Ge7S8Sn (Cm); rVV10 (remark: doubtful); mean electron mass: 0.31 m_e
omeiite (As2Os); GGA-PBE (remark: doubtful); mean electronic relative permittivity: 20.87
MnSc2Se4 (Fd-3m); PET-OMat-S (machine-learned potential); energy of formation: -1.34 eV/atom
LiNbO3-type zinc metagermanate, -2% biaxial strain parallel to (0001); GGA-PBEsol; computed smallest direct gap: 1.780 eV
hafnium germanate (P4/nbm); GGA-PBEsol; density: 8.554 g/cm³; mean distance to the nearest neighbour: 1.869 Å; lattice constant a: 5.098 Å; lattice constant c: 4.708 Å; mean distance from the Hf site to its 6 nearest neighbours: 2.188 Å
C2SiTi (P3m1), +0.75% biaxial strain parallel to (0001); MACE-MPA-0+D3(BJ) (machine-learned potential); energy relative to the unstrained cell: 1.109 meV/atom; mean in-plane stress, positive in tension: 2.114 GPa
gallium monosulfide, atomically thin sheet, uniaxial ΔL/L0 = -1.5% along the in-plane direction orthogonal to a shortest lattice vector; PBE+SOC; electron affinity: 3.80 eV
tin(II) selenide, atomically thin sheet, biaxial in-plane strain ε = -2%; HSE06@PBE; computed band gap: 1.03 eV
chalcopyrite CuInS2 (I-42d); PET-MAD-S 1.6+D3(BJ) (machine-learned potential); energy of formation: -0.69 eV/atom; vs expt.: formation enthalpy = -221.7 kJ/mol, or -0.5744 eV/atom
As2Ga2In3Sb3 (Imm2); GGA-PBE; energy of formation: -0.18 eV/atom
S2Se2VW (P3m1); GGA-PBE; density of states within about 0.2 eV of the Fermi level: 0.216 states/eV per atom; spin polarisation near the Fermi level: -51.22 %; largest spin moment on one atom: 1.005 μB
HfN3TaTi (P-3m1); LDA; computed band gap: 0.00 eV
zinc-blende copper monochloride, +0.75% biaxial strain parallel to (110); GGA-PBE; energy relative to the unstrained cell: 0.305 meV/atom; mean in-plane stress, positive in tension: 0.447 GPa
Pb2TiSnO6 (P4/mmm); LDA; hole mass (harmonic mean over directions): 0.450 m_e
Al2AsP (P-4m2); rev-vdW-DF2; volume: 22.0 Å³/atom
HfNi2O6Sr (R-3c); PBE+U; net moment: 0.20 μB/atom
PdPt (Imma); rSCAN (remark: doubtful: it includes the strain energy of another functional's geometry); energy relative to the R-3m order: 4.995 meV/atom
Bi3In4Sb (Pmma); GGA-PBE; volume: 30.7 Å³/atom
CsInP2S6 (Imm2); GGA-PBEsol; computed band gap: 1.30 eV
EuH2 (Fm-3m); r²SCAN; mean Fermi velocity: 1.354 10⁵ m/s; largest spin moment on one atom: 6.454 μB
BaSrRu2O6 (Imm2), +2% biaxial strain in the (001) plane, other dimensions held; LDA (remark: doubtful); net moment: 0.29 μB/atom
AlSb (F-43m); LAK; shear modulus (Hill average): 33.82 GPa; Young's modulus (Hill average): 83.50 GPa; elastic constant C11: 84.63 GPa; elastic constant C12: 36.26 GPa; elastic constant C44: 42.35 GPa; vs expt.: shear modulus = 31.9 GPa, Young's modulus = 83 GPa (polycrystal, 298 K), C11 = 87.69 GPa (zinc blende, 300 K), C12 = 44.2 GPa (single crystal, 298 K, adiabatic), C44 = 41.55 GPa (sphalerite, 300 K, ultrasonic wave propagation)
Mo2ReS8Ti (P3m1), +2% biaxial strain parallel to (0001); PBE+D3(BJ); lattice constant a: 3.259 Å; lattice constant c: 23.50 Å; density: 5.243 g/cm³; mean distance to the nearest neighbour: 2.413 Å; shortest distance from Re to its first shell of neighbours: 2.388 Å; longest distance from Re to its first shell of neighbours: 2.400 Å
15R-ZnS (R3m); r²SCAN; energy of formation: -1.00 eV/atom; vs expt.: ZnS (F-43m): formation enthalpy = -205.98 kJ/mol (298 K, more stable of two crystalline forms)
FeMnNi2 (Pmmm), -3.6% strain applied along the [001] axis; GGA-PBEsol; computed band gap: 0.00 eV
SbSnTe4Y, atomically thin sheet; GGA-PBEsol; mean electron mass: 0.22 m_e
potassium yttrium tetrafluoride (R-3m); PET-MAD-S 1.6 (machine-learned potential); bulk modulus: 57 GPa
N2TaTi (P-6m2), at a pressure of 4 GPa; PET-OMat-S (machine-learned potential); volume: 10.0 Å³/atom
anatase titanium(IV) oxide (I4_1/amd), at a pressure of 10 GPa; PET-MAD-S 1.6 (machine-learned potential); volume: 10.7 Å³/atom; vs expt.: TiO2 (I41/amd) at ambient pressure: volume = 12.01 Å³/atom (diffraction)
AsIn4N3 (Pmm2); r2SCAN+D3(BJ) (remark: doubtful: it includes the strain energy of another functional's geometry); energy of formation: -0.08 eV/atom
InGaAlSb3 (P3m1), +2.25% uniaxial strain along [1-100]; GGA-PBE; energy relative to the unstrained cell: 3.082 meV/atom; uniaxial stress, positive in tension: 1.410 GPa
vacancy-ordered double perovskite K2PtBr6 (Fm-3m), -1.5% biaxial strain in the (001) plane; LDA; lowest optical phonon at the zone centre (negative if imaginary): -43.26 cm⁻¹